[vdW-DF-C09] ilmenite TiFeO3 (space group R-3): near-Fermi-level density of states (DOS, window half-width ≈ 0.2 eV) = 0.451 states/eV per atom, spin polarization near the Fermi level = -100 %, largest local magnetic moment (spin contribution) = 3.591 μB; vs expt.: ordered moment = 4 μB (for Fe, approximate, neutron diffraction)
[DFT-r2SCAN] ZrHfSi2 (space group P21/m): V/N = 17.3 Å3/atom
[rVV10] Ge2SSe (space group Pmn21), sheared by +3.6% between the [100] and [001] axes: calculated bandgap = 0.88 eV; vs expt.: unstrained Ge2SSe (alloy, Pnma): band gap = 1.28 eV (optical absorption)
[PBEsol+D3] wurtzite gallium arsenide (space group P63mc), +1.5% isotropic strain within the (0001) plane: strain energy = 5.229 meV/atom, average of the two in-plane principal stresses (tension taken as positive) = 2.422 GPa
[r2SCAN+rVV10] germanium selenide, sheet, +0.75% equibiaxial in-plane strain: calculated bandgap = 1.32 eV
[DFT-PBE] CsCu2Br3 (space group Cmcm), -3.6% isotropic strain within the (001) plane: lattice parameter a = 10.28 Å, cell length b = 13.23 Å, cell length c = 5.510 Å, mass density = 4.430 g/cm3, nearest-neighbor distance averaged over all atoms = 2.665 Å, minimum first-shell distance around Cs = 3.675 Å; vs expt.: CsCu2Br3 (Cmcm): a = 9.871, b = 12.348, c = 5.813 Å (diffraction, on the paper's own axes)
[DFT-r2SCAN] In3Ga (space group Cmmm), -1.5% isotropic strain within the (100) plane: lattice parameter a = 6.385 Å, cell length b = 9.447 Å, cell length c = 3.174 Å, mass density = 7.185 g/cm3, nearest-neighbor distance averaged over all atoms = 3.174 Å, minimum first-shell distance around In = 3.174 Å
[DFT (LDA)] MnNiP (space group P-62m) (remark: doubtful): near-Fermi-level density of states (DOS, window half-width ≈ 0.2 eV) = 0.695 states/eV per atom
[DFT-PBE] VAl (space group P4/mmm), on the lattice of TiAl: magnetic moment = 0.00 μB/atom
[DFT-r2SCAN] HZO (space group R-3m): lattice parameter a = 3.580 Å, cell length c = 35.08 Å, mass density = 8.541 g/cm3, nearest-neighbor distance averaged over all atoms = 2.181 Å
[DFT (LDA)] Sr3ZrTi2O9 (space group P-3m1), +3% uniaxial strain along [0001]: directionally averaged hole effective mass (harmonic mean) = 1.165 m_e, strain energy = 7.454 meV/atom, uniaxial normal stress (compression negative) = 6.564 GPa
[PBE+D3(BJ)] VSn3S8 (space group P2/m), ε_[100] = +0.75%, uniaxial: magnetic moment = 0.06 μB/atom
[DFT-PBE] CuHfN2 (space group P3m1), -4.5% [0001] uniaxial strain, lateral dimensions fixed: calculated bandgap = 0.00 eV
[revPBE] Al2PAs (space group Ima2) (remark: doubtful: it includes the strain energy of another functional's geometry): ΔEf = -0.55 eV per atom
[HSE06@PBE] Cs3KRb2Cl3Br3 (space group Cmm2), +3.6% isotropic strain within the (010) plane: calculated bandgap = 5.14 eV
[PET-OMat-S (machine-learned potential)] InBAlN3 (space group P3m1): lowest q = 0 optical phonon frequency ν_opt (minus sign if imaginary) = 14.94 cm^-1
[TPSS] HfZrSiGe (space group Pm): V/N = 17.7 Å3/atom
[MACE-MPA-0 (machine-learned potential)] niobium dioxide (space group I41/amd): total-energy difference E − E_C2/m = -26.09 meV/atom
[DFT-PBEsol] Sn3GeO8 (space group I-42m), external pressure of 5 GPa: relative volume variation = -2.559 %
[DFT (LDA)] SiGe (space group P3m1), +2.4% biaxial strain in the (0001) plane: calculated bandgap = 0.22 eV; vs expt.: Si0.5Ge0.5 (alloy, amorphous): optical gap = 1.43 eV (film, hydrogenated a-Si,Ge:H, about 50 at.% Ge, magnetron sputtered, Tauc plot)
[PET-MAD-S 1.6 (machine-learned potential)] Na2WTlF6 (space group Fm-3m): ΔEf = -2.07 eV per atom
[DFT-PBEsol] B1 sodium fluoride: ΔEf = -2.70 eV per atom; vs expt.: formation enthalpy = -137.1 kcal/mol (villiaumite)
[mBJ] Zn2SeTe (space group P-4m2): calculated direct band gap = 2.145 eV; vs expt.: ZnSe0.5Te0.5 (alloy, F-43m): band gap = 2.3 eV
[DFT-r2SCAN] Li2SbNbO6 (space group P4/m): mass density = 4.807 g/cm3, nearest-neighbor distance averaged over all atoms = 2.042 Å, lattice parameter a = 5.358 Å, cell length c = 3.905 Å, average distance from the Sb site to its 6 nearest neighbors = 1.960 Å